Computed values

Calculations on GeSi7 [No. 38] (uniaxial strain ε = -0.5% along [001]) with Tersoff (force field) yield an atomic volume of 20 Å^3/atom.

With PBE, we obtain for a sheet of Ge2PtS3Se3 (remark: doubtful) an electron band mass of 0.51 mₑ.

Calculations on Sr2Bi2O4BrCl [No. 38] (-2.25% isotropic strain within the (001) plane) with PBE yield a longest center-to-vertex distance in the Sr coordination polyhedron of 2.484 Å and an εzz (z normal to the (001) plane) of 1.808 %.

When unstrained BaTiO3 (P4mm) is measured, the highest zone-centre phonon is 515 cm⁻¹ (single crystal, Raman). With PBEsol, we obtain for tetragonal BTO (under biaxial strain of +1.5% in the (100) plane, other dimensions fixed) (remark: without LO-TO splitting) a highest optical phonon frequency at Γ of 531 cm⁻¹.

With PBE, we obtain for TaNbC2 [No. 174] a length of lattice vector a of 5.309 Å, a length of lattice vector c of 6.030 Å, a ρ of 10.08 g/cc, a mean NN distance of 2.167 Å, a minimum distance from C to its nearest neighbors of 2.145 Å and a longest center-to-vertex distance in the C coordination polyhedron of 2.223 Å.

With r2SCAN, we obtain for In5YN6 [P31m] a theoretical bandgap of 0.8 eV.

With LDA, we obtain for In2GaAs3 [No. 119] a ΔEf of -0.2 eV/atom.

With SevenNet-l3i5 (machine-learned potential), we obtain for MgRuO3 [No. 148] a K0 of 154 GPa.

Calculations on GeSn5N8 [No. 6] (+1.5% shear deformation between [001] and [010]) with HSE06@PBE (remark: doubtful: the cell may not be fully relaxed) yield a theoretical bandgap of 1.2 eV.

Experiment gives ZnS (8-layer polytype, P63mc) at ambient pressure a volume of 19.71 Å³/atom (diffraction). Calculations on 8H-zinc sulphide (P = 8 GPa) with Stillinger-Weber (force field) yield an atomic volume of 19 Å^3/atom.

Calculations on Zr3MnNi2Ge6 [No. 71] with PBE yield a length of lattice vector a of 5.368 Å, a b lattice parameter of 7.987 Å and a length of lattice vector c of 17.69 Å.

With PBEsol, we obtain for B20 CoSi [P213] (-2% biaxial strain in the (001) plane) an atomic volume of 10 Å^3/atom.